When zinc-blende InP (space group F-43m) (-2% uniaxial strain along [111]) is calculated with GFN1-xTB (tight binding), the volume per atom is 26 Å^3/atom. Experimentally, unstrained InP (F-43m) has a volume of 25.03 Å³/atom (diffraction).
When hexagonal ordered Si₀.₅Sn₀.₅ (space group P6₃mc, no. 186) (+1.5% (0001) biaxial strain) is calculated with PBE0, the calculated energy band gap is 1.2 eV.
We ran r2SCAN+D3(BJ)-ATM on orthorhombic Nb₂IrCu (space group Pmm2, no. 25) and found that its DOS within ~0.2 eV of E_F is 0.795 states/eV per atom and its average band velocity magnitude at E_F is 3.429 10⁵ m/s.
We ran PBEsol on GaAlP2 (space group R3m) (remark: doubtful) and found that its CBM effective mass is 0.39 m0.
We ran optB88-vdW on Cs₂AgSbCl₆ double perovskite and found that its volume per atom is 31 Å^3/atom. Experimentally, it has a volume of 30.32 Å³/atom (213 K, diffraction).
We ran PBEsol on AlB2-type HfB₂ (space group P6/mmm, no. 191) (pressure: 10 GPa) and found that its volume per atom is 9 Å^3/atom. As measured, HfB2 (P6/mmm) at ambient pressure has a volume of 9.90 Å³/atom (diffraction).
We ran PBE+D3(BJ) on antifluorite Na2S (space group Fm-3m) and found that its calculated energy band gap is 2.6 eV.
We ran RPBE on AlB2-type TiB₂ and found that its DOS within ~0.2 eV of E_F is 0.135 states/eV per atom, its Drude plasma energy ħω_p averaged over directions is 3.600 eV, its ħω_p,ab is 3.713 eV, its c-axis Drude plasma frequency is 3.364 eV, its product of resistivity and electron mean free path, averaged over directions is 22.40 10⁻¹⁶ Ω m² and its product of resistivity and electron mean free path in the ab plane is 20.44 10⁻¹⁶ Ω m².
When rutile-type SiO₂ (uniaxially strained by -1% along [110]) is calculated with RPBE, the calculated energy band gap is 5.5 eV. As measured, unstrained SiO2 (P42/mnm) has an optical gap of 8.75 eV (single crystal, 290 K, optical absorption threshold).
We ran PBEsol on rhombohedral Ca₂PI (space group R3̄m, no. 166) and found that its a-axis length is 4.248 angstrom, its c lattice constant is 21.99 angstrom, its mass density is 3.451 g/cm^3 and its nearest-neighbor distance averaged over all atoms is 2.953 angstrom. As measured, it has a = 4.31 Å.
We ran PBEsol on Si2GeSn (space group Pmm2) (+0.75% biaxial strain in the (001) plane) and found that its a-axis length is 4.082 angstrom, its b lattice parameter is 4.105 angstrom, its c lattice constant is 5.745 angstrom, its mass density is 4.270 g/cm^3, its nearest-neighbor distance averaged over all atoms is 2.454 angstrom and its minimum distance from Ge to its nearest neighbors is 2.439 angstrom.
When CsCl-type SrCd is calculated with r2SCAN, the intrinsic resistivity at 300 K is 19 μΩ cm.